compound	space group	case	functional	remark	result	measured
CaTi2O5	Pmmn	-	PET-MAD-S 1.6 (machine-learned potential)	-	volume 12.6 Å^3/atom	-
La2AuO2	I4/mmm	-	r2SCAN+rVV10	-	calculated band gap 0.00 eV	-
Zr4TiMoN6	P3m1	-	DFT (PBEsol)	-	volume 11.0 Å^3/atom	-
RbZnSb	P-6m2	-	QSGW	-	calculated direct band gap 1.614 eV	-
H2Sn2SOI2	Cm	-	rVV10	-	formation energy per atom -0.78 eV per atom	-
LuMoO4Br	P-1	-	DD-RSH-CAM+SOC	-	calculated band gap 4.27 eV	-
SrMg2TeO6	R-3	-	HSE06 hybrid DFT	-	calculated band gap 5.01 eV	-
WTiN	P2/m	on the lattice of WMoN	HSE06 hybrid DFT	-	DOS within ~0.2 eV of E_F 0.441 states/eV per atom	-
RbLiF2	Cmcm	-	DFT (PBEsol)	-	shear modulus (VRH average) 20.63 GPa; polycrystalline Young's modulus (Hill) 52.47 GPa; Poisson's ratio ν_H in the Hill approximation 0.272; polycrystalline longitudinal elastic wave velocity v_l 4.285 km/s; polycrystalline shear wave velocity 2.399 km/s	-
roquesite (copper indium sulfide)	-	-	DFT (PBEsol)	without LO-TO splitting	top zone-centre optical mode 319 cm-1	highest zone-centre phonon = 328 cm⁻¹ (infrared spectroscopy)
MoPt4	I4/m	+1% biaxial strain in the (001) plane	r2SCAN meta-GGA	-	volume 15.3 Å^3/atom	-
ZnSc2GeN4	I-4	-	vdW-DF3-opt1	-	volume 12.7 Å^3/atom	-
BaTiNb2O8	P-3m1	+3% uniaxial strain parallel to [11-20]	PET-OMat-S+D3(BJ) (machine-learned potential)	-	volume 17.4 Å^3/atom	-
CdMg4S4Se	R3m	-	DFT (PBEsol)	-	calculated direct band gap 1.617 eV	-
cobalt monosilicide	Immm	-	vdW-DF3-opt1	-	volume 11.5 Å^3/atom	-
Sc2SiSe	R-3m	-	PET-OMAD-S (machine-learned potential)	-	volume 19.8 Å^3/atom	-
H4SnNBr3	R3	-	rVV10	-	conduction-band effective mass 0.68 m0	-
InGa5As6	R3	-	DFT (PBEsol)	-	calculated band gap 0.18 eV	-
Bi2SiO5	Cmc21	-2% uniaxial strain along [100]	r2SCAN meta-GGA	without LO-TO splitting	top zone-centre optical mode 1030 cm-1	-
Ca4Cd	I4/m	-	PET-OMAD-S (machine-learned potential)	without LO-TO splitting	top zone-centre optical mode 157 cm-1	-
MgScTiCSn	Pmmm	+0.75% uniaxial strain parallel to [010]	HSE03	-	DOS within ~0.2 eV of E_F 0.448 states/eV per atom; energy difference ΔE with respect to the unstrained lattice 0.520 meV atom⁻¹; uniaxial stress (tension positive) 1.335 GPa	-
WNb5	C2/m	-	HSE06 hybrid DFT	-	calculated band gap 0.00 eV	-
LaPt2Ag3	P6/mmm	-	DFT (PBEsol)	-	min. optical phonon freq. at Γ (imag. as negative) 42.23 cm-1; ρ_ab (phonon-limited, 300 K) 21.83 μΩ·cm; e-ph resistivity at room temperature (I ∥ c) 5.631 μΩ·cm; electron-phonon coupling constant λ 0.179; mean free path of electrons at room temperature 18.77 nm	-
Cs2InScS4	P-3m1	-	DFT-LDA	-	shear modulus (VRH average) 28.53 GPa; polycrystalline Young's modulus (Hill) 72.91 GPa; elastic stiffness coefficient c11 88.60 GPa; elastic stiffness coefficient c12 36.63 GPa; elastic stiffness coefficient c13 33.50 GPa	-